Simulation summary

With PBEsol, we obtain for Ta substituting for Mo in Zn2Mo3O8 [P63mc] (1 in 6) (remark: doubtful: this method may have relaxed the cell to another structure than the given one) a near-Fermi-level density of states (DOS, window half-width ≈ 0.4 eV) of 0.181 states/eV per atom.

With WC, we obtain for a (010) slab of ordered Cd0.8Hg0.2Te [Cm] (slab thickness = 4.6 Å) a theoretical band gap of 2.07 eV. Experiment gives bulk Cd0.8Hg0.2Te (alloy, F-43m) a band gap of 1.05 eV (300 K, optical transmission).

With optB88-vdW, we obtain for substitutional tin on the antimony site (Sn_{Sb}) (site 1 of 3) in SbTe [P-3m1] (on 1 of 24 sublattice sites) (remark: doubtful: it includes the strain energy of another functional's geometry) an energy of substitution of -0.39 eV.

With HSE06, we obtain for ZnInLaTe3 [P2_1/m] (remark: doubtful: it includes the strain energy of another functional's geometry) an E_f of -0.97 eV per atom.

With HSE06, we obtain for the neutral oxygen vacancy (V_{O}) in SrTeO4 [I4_1/a] (24-site supercell) a theoretical largest gap near E_F of 3.769 eV and a theoretical energy gap between occupied and unoccupied states of 3.769 eV.

With LDA, we obtain for the neutral aluminum vacancy (V_{Al}) (site 3 of 3) in Al3Ga3P4As2 [Pm] (24-site supercell) (remark: doubtful) a net spin magnetic moment per cell of 0.099 μB and a maximum site-projected spin moment of 0.022 μB.

With LDA, we obtain for ordered Sn0.5Ge0.5InP2 [Fmm2] a near-Fermi-level density of states (DOS, window half-width ≈ 0.4 eV) of 0.172 states/eV per atom.

With HISS, we obtain for a (10-10) slab of Al3ZnSc3Si2 [P-62m] (slab thickness = 17.4 Å) a near-Fermi-level density of states (DOS, window half-width ≈ 0.2 eV) of 0.291 states/eV per atom.